Simulation summary

compound & symmetry & observed & method & V/N [A^3/atom] \\
\hline
In2AlGa3N6 & P1 & - & SevenNet-0 (machine-learned potential) & 12.8 \\
rhombohedral cesium germanium trichloride & - & - & DFT-r2SCAN & 32.1 \\
D019 NbCo3 & - & - & DFT-PBE & 11.9 \\
AuAg & R-3m & - & SevenNet-0 (machine-learned potential) & 18.1 \\
InGaN2 & P-4m2 & - & GFN1-xTB (tight binding) & 14.8 \\
In6PNAs2Sb2 & Cm & - & DFT-PBEsol & 27.0 \\
ScFeRh & Imma & - & DFT-PBE & 15.5 \\
Zn3CdS4 & P-43m & - & Stillinger-Weber (force field) & 21.1 \\
CsCl-type IrAl & - & - & r²SCAN+rVV10 & 13.4 \\
Si7Ge & P-43m & - & PET-OMat-S (machine-learned potential) & 20.8 \\
alpha-quartz silica & - & volume = 12.55 Å³/atom (diffraction) & PET-MAD-S 1.6 (machine-learned potential) & 12.6 \\
NdMn2Si2 & I4/mmm & volume = 16.73 Å³/atom (diffraction) & PET-OMat-S (machine-learned potential) & 16.5 \\
LiBiO3 (lithium bismuthate) & R-3c & - & DFT-PBE & 12.4 \\
θ-aluminum oxide & - & volume = 9.37 Å³/atom (diffraction) & DFT-PBEsol & 9.4 \\
Sr2TaTiO6 & Fm-3m & - & revPBE & 13.1 \\
CrBr3 (chromium tribromide) & R-3 & volume = 25.74 Å³/atom (diffraction) & rev-vdW-DF2 & 26.3 \\
WZrSi2 & Pmc21 & - & DFT-PBE & 15.9 \\
HfGeSi4N8 & Pm & - & DFT-PBEsol & 11.7 \\
MoWO6 & P4mm & - & DFT-PBEsol & 13.9 \\
Si3CGe2 & I-4m2 & - & PET-OMAD-S (machine-learned potential) & 16.9 \\
Ga2AsSb & P3m1 & - & DFT-PBEsol & 25.6 \\
PtSSe & C2/m & - & rev-vdW-DF2 & 19.4 \\
Si3C5 & P3m1 & - & DFT-PBE & 9.5 \\
FeB-type titanium monosilicide & - & - & DFT-PBE & 14.9 \\